4H-gallium monoselenide, -1% uniaxial strain along [1-100] by GAM => theoretical smallest direct gap 1.203 eV; vs experiment: GaSe (P63mc): band gap = 3.5 eV (film, 1 layer, 77 K, scanning tunnelling spectroscopy)